Calculated properties

orthorhombic lanthanum tungsten oxide (LaWO₄) (Cmmm, No. 65) by r2SCAN meta-GGA => mean atomic volume 14.4 Å³ per atom
cubic intermetallic YRuZn₄ (F4̄3m, No. 216) by rVV10 => mean atomic volume 16.1 Å³ per atom
YFe4Cu3O12 (Im-3), spins parallel by DFT-LDA => mean atomic volume 8.7 Å³ per atom [observed: YFe4Cu3O12 (Im-3): volume = 9.76 Å³/atom (300 K, diffraction)]
monoclinic ordered MgSiSb₀.₅P₀.₅As (C2, No. 5) by r2SCAN meta-GGA => mean atomic volume 24.2 Å³ per atom
Na2MnI6 (Fm-3m) by SevenNet-l3i5 (machine-learned potential) => mean atomic volume 37.6 Å³ per atom
monoclinic TaLuN₂O (P2₁/c, No. 14) by GGA-PBEsol => mean atomic volume 12.2 Å³ per atom
rhombohedral chromium titanium molybdenum nitride (CrTi₅MoN₇) (R3m, No. 160) by r2SCAN meta-GGA => mean atomic volume 9.5 Å³ per atom
La2Ir3CuTl4 (P-4m2) by PET-OMat-S (machine-learned potential) => mean atomic volume 23.3 Å³ per atom
AuIn2 (Fm-3m), -1.5% biaxial strain in the (110) plane by TM => mean atomic volume 22.8 Å³ per atom [observed: unstrained AuIn2 (Fm-3m): volume = 22.91 Å³/atom (diffraction)]
Mo2Cr2C3 (C2/m), +0.75% uniaxial strain along [010] by GGA-PBEsol => mean atomic volume 10.3 Å³ per atom
cubic sodium tungsten bromide (Na₂WBr₆) (Fm3̄m, No. 225) by HSE06 hybrid DFT => mean atomic volume 30.0 Å³ per atom
tetragonal CuSr₂O₂ClI (I4mm, No. 107) by r2SCAN meta-GGA => mean atomic volume 20.8 Å³ per atom
laitakarite (Bi₄Se₃) (R3̄m, No. 166), +2.4% uniaxial strain parallel to [112̄0] by rVV10 => mean atomic volume 32.1 Å³ per atom [observed: unstrained Bi4Se3 (R-3m): volume = 30.08 Å³/atom (diffraction)]
WIn2OF5 (I4mm), at 12 GPa by optPBE-vdW => mean atomic volume 14.1 Å³ per atom
rhombohedral FeNaAs₂O₆ (R3, No. 146) by HSE06 hybrid DFT (remark: not the ground state) => mean atomic volume 12.6 Å³ per atom
tetragonal cadmium ruthenium nickel carbide (CdRuNi₂C) (P4/mmm, No. 123) by GGA-PBEsol => mean atomic volume 11.8 Å³ per atom
cubic ruthenium iridium germanide (RuIr₂Ge) (Fm3̄m, No. 225) by PET-OMat-S (machine-learned potential) => mean atomic volume 14.9 Å³ per atom
Sr4AuZn3 (Pmm2), -2% biaxial strain in the (001) plane by PET-MAD-S 1.6 (machine-learned potential) => mean atomic volume 30.7 Å³ per atom
trigonal ordered Hf₀.₈Zr₀.₂S₁.₂Se₀.₈ (P3m1, No. 156), at 1 GPa by r²SCAN+D3(BJ) => mean atomic volume 22.7 Å³ per atom
orthorhombic intermetallic Ni₂Ag₆In (Immm, No. 71) by MACE-MPA-0 (machine-learned potential) => mean atomic volume 16.8 Å³ per atom
CaYSe2 (R-3m) by GGA-PBEsol => mean atomic volume 23.9 Å³ per atom
orthorhombic TiCs₂F₂Br₂Cl₂ (Fmmm, No. 69) by HSE06 hybrid DFT => mean atomic volume 32.0 Å³ per atom
Ba2SrCaTe4 (P2/m) by GGA-PBEsol => mean atomic volume 37.6 Å³ per atom
Ga2Al8P4Sb5As (C2), +2% biaxial strain in the (001) plane by HSE06 hybrid DFT => mean atomic volume 25.3 Å³ per atom
perovskite cadmium titanate (Pnma, No. 62) by GGA-PBEsol => mean atomic volume 10.9 Å³ per atom [observed: CdTiO3 (Pna21): volume = 11.03 Å³/atom (diffraction)]
HZnOF (Pmn21) by SevenNet-0 (machine-learned potential) => mean atomic volume 9.5 Å³ per atom [observed: HZnOF (Pnma): volume = 9.38 Å³/atom (diffraction)]
trigonal intermetallic RhSn₄ (P3₁21, No. 152), at 1 GPa by GGA-PBEsol => mean atomic volume 22.5 Å³ per atom
Pt3CuNiAl3 (I4mm), +2% biaxial strain in the (100) plane by GGA-PBEsol => mean atomic volume 14.1 Å³ per atom
SrP3 (C2/m), at 1 GPa by WC => mean atomic volume 21.0 Å³ per atom
AuBi3O6 (P2/m) by r2SCAN meta-GGA => mean atomic volume 15.5 Å³ per atom
rhombohedral zirconium niobium tungsten carbide (ZrNb₂WC₄) (R3m, No. 160) by DFT-LDA => mean atomic volume 11.1 Å³ per atom
orthorhombic ordered Hf₀.₅Ti₁.₅CN (Pmmm, No. 47), (001) biaxial strain, ε = +1% by MACE-MPA-0 (machine-learned potential) => mean atomic volume 10.6 Å³ per atom